Computed values

Ir-Cu compound IrCu (Pm-3m) / MS-B86bl / magnetic moment per atom 0.33 μ_B/atom
vanadium manganese gallium carbide (VMnGaC) (P63mc) / PBEsol / magnetic moment per atom 0.44 μ_B/atom
Mn4Fe3Ni (Fmmm) / PBEsol / magnetic moment per atom 1.47 μ_B/atom
AlB2-type CrB2 (P6/mmm) / WC / magnetic moment per atom 0.37 μ_B/atom
MoPO5 (C2/c), at 8 GPa / HSE06 / magnetic moment per atom 0.14 μ_B/atom
Ni-Rh compound Ni4Rh (I4/m) / vdW-DF-cx / magnetic moment per atom 0.70 μ_B/atom
Au2Co2TeO6 (C2/m), +3% biaxial strain in the (010) plane / r²SCAN / magnetic moment per atom 0.55 μ_B/atom
vanadium niobium germanide (VNbGe2) (P-6m2), at 5 GPa / PBEsol / magnetic moment per atom 0.39 μ_B/atom
CuAu-type NiPt, -1.2% biaxial strain in the (100) plane / r²SCAN+SOC / magnetic moment per atom 0.58 μ_B/atom [measured: unstrained Ni0.5Pt0.5 (alloy, Fm-3m): saturation moment per atom = 0.22 μB (average moment per atom)]
Ti2Fe2Rh2SiAl (P-4m2) / BEEF-vdW / magnetic moment per atom 0.12 μ_B/atom
Fe-Pt-Pd-Ni compound Fe5PtPdNi (Amm2) / GAM / magnetic moment per atom 1.98 μ_B/atom
manganese tungsten carbide (MnWC2) (P63/mmc), on the lattice of MnWN2 / MGGAC / magnetic moment per atom 0.73 μ_B/atom